| compound | symmetry | case | expt. | functional | remark | mean atomic volume [Å³ per atom] |
|---|---|---|---|---|---|---|
| AlZnLa | Imma, no. 74 | - | - | DFT (PBEsol) | - | 20.9 |
| Al3Co2Nb | P4/mmm, no. 123 | - | - | DFT-LDA | - | 12.7 |
| C4F12P2 | P-1 | - | - | PET-MAD-S 1.6+D3(BJ) (machine-learned potential) | - | 13.2 |
| Na2Ca2SbBi | P4mm, no. 99 | - | - | HISS+SOC | - | 36.1 |
| NiPt4Co | P4/mmm, no. 123 | uniaxial [100] strain of +0.75% | - | DFT (PBEsol) | - | 13.7 |
| L12 SnPd3 | - | - | volume 15.71 Å³/atom (diffraction) | PET-MAD-S 1.6 (machine-learned potential) | - | 16.1 |
| Zr2Sb2S | I4/mmm | - | - | rSCAN | - | 37.7 |
| Hf2ZrAlC4 | Pmmm | - | - | r2SCAN meta-GGA | - | 12.1 |
| FrAgF5 | C2/m | - | - | DFT (PBEsol) | - | 18.6 |
| LiLuAg2P2 | P-3m1 | - | - | r2SCAN meta-GGA | - | 17.1 |
| GeSiC2 | R3m | - | - | DFT (PBEsol) | - | 11.6 |
| YScAs | P4/nmm | - | - | optB88-vdW | - | 22.3 |
| InRb2KF4 | Pm, no. 6 | - | - | PET-MAD-S 1.6 (machine-learned potential) | - | 21.4 |
| MgGeP2 | P-4m2, no. 115 | - | - | optB86b-vdW | - | 22.4 |
| LaFBr2 | P6_3/mmc, no. 194 | uniaxial [11-20] strain of +1.5% | - | PBEsol+D3(BJ) | doubtful: it relaxed to a cell whose proportions differ from the given one's by over 8% | 24.5 |
| Ga2ZnMgSr | I-4m2, no. 119 | - | - | WC | - | 21.4 |
| ZnAg2GeSe2Te2 | C2, no. 5 | - | - | HSE06 hybrid DFT | - | 27.9 |
| Mg3Zn2In | P4/mmm | - | - | MACE-MPA-0 (machine-learned potential) | - | 19.8 |
| 3R-NbSe2 | - | - | volume 21.62 Å³/atom (diffraction) | optPBE-vdW | - | 23.2 |
| Y2HfZrSb2 | Immm | - | - | HSE12s | - | 25.1 |
| GaPtGe | F-43m, no. 216 | - | - | PET-OMAD-S (machine-learned potential) | - | 17.5 |
| Al5PtMg | P4/mmm, no. 123 | - | - | r2SCAN+rVV10 | - | 17.1 |
| Sc2N | P6_3mc, no. 186 | ε_biax = +3.6% in the (11-20) plane | - | PET-MAD-S 1.6 (machine-learned potential) | - | 16.9 |
| hexagonal Sb2Te | P-3m1 | - | - | HSE06+D3(BJ) | - | 29.6 |